At the MACE-MPA-0 (machine-learned potential) level, tetragonal strontium zirconium titanium oxide Sr2ZrTiO6 [P4/mcc] shows a highest zone-centre vibration of the computed cell of 826.7 cm⁻¹ and an energy relative to the I4/m order of 12.23 meV/atom. At the PET-OMat-S (machine-learned potential) level, orthorhombic zirconium palladium silicide ZrPdSi2 [Pmn21] shows a lowest optical phonon at the zone centre (negative if imaginary) of 95.67 cm⁻¹. At the PET-OMAD-S (machine-learned potential) level, tetragonal ordered InP0.5As0.5 [P-4m2] (pressure: 2 GPa) (remark: without LO-TO splitting) shows a highest zone-center phonon frequency of 311 cm⁻¹. According to DFT-PBEsol, rhombohedral lithium tungsten oxide LiWO2 [R-3m] (remark: doubtful) has a mean Fermi velocity of 8.308 10⁵ m/s. At the DFT-PBEsol level, orthorhombic Co-Cu-Sn compound Co3Cu3Sn2 [Pmm2] (-2.25% strain applied along the [010] axis) shows a volume of 12.8 Å³ per atom. At the DFT-PBEsol level, Zr3N2O3 [Cmc21] (+0.75% biaxial strain in the (001) plane) shows a longest distance from Zr to its first shell of neighbours of 2.469 Å and a strain normal to the (001) plane of -0.562 %. According to DFT-r2SCAN, cubic strontium magnesium tungstate [Fm-3m] (pressure: 2 GPa) (remark: doubtful) has a mean electron effective mass of 1.15 electron masses. According to PET-OMat-S (machine-learned potential), orthorhombic Ag-In-Au compound Ag3In3Au2 [Pmm2] (pressure: 4 GPa) has a volume of 19.1 Å³ per atom. According to PET-OMat-S (machine-learned potential), trigonal gallium aluminum nitride Ga5AlN6 [P31m] has a volume of 11.6 Å³ per atom. At the DFT-PBE level, InAlGa2As4 [Cm] shows a mean distance from the As site to its 4 nearest neighbours of 2.537 Å. According to DFT (LDA), orthorhombic bismuth niobium telluride BiNbTe4 [Imma] (remark: doubtful: it includes the strain energy of another functional's geometry) has a formation energy of -0.16 eV per atom. At the BLYP level, cubic Ni-Au-Pb compound Ni2AuPb [Fm-3m] (fixed Ni2AuSn cell) shows a net magnetic moment of 0.00 μB per atom. According to PET-MAD-S 1.6 (machine-learned potential), trigonal hafnium tantalum aluminum carbide HfTaAlC [P-3m1] (remark: without LO-TO splitting) has a highest zone-center phonon frequency of 624 cm⁻¹. According to DFT-PBE, tetragonal strontium iron tin oxide SrFe2SnO6 [P4/mmm] has a formation energy of -1.52 eV per atom. At the DFT-HSE06 level, CdI2-type hafnium diselenide shows a theoretical band gap of 1.15 eV. When it is measured, the band gap is 1.1 eV. At the DFT-PBE level, tetragonal lanthanum manganese silicide LaMn2Si2 [I4/mmm] (uniaxial [110] strain of +4.5%, laterally clamped) shows a mean distance to the nearest neighbour of 2.562 Å, a shortest distance from Mn to its first shell of neighbours of 2.413 Å and a longest distance from Mn to its first shell of neighbours of 2.413 Å.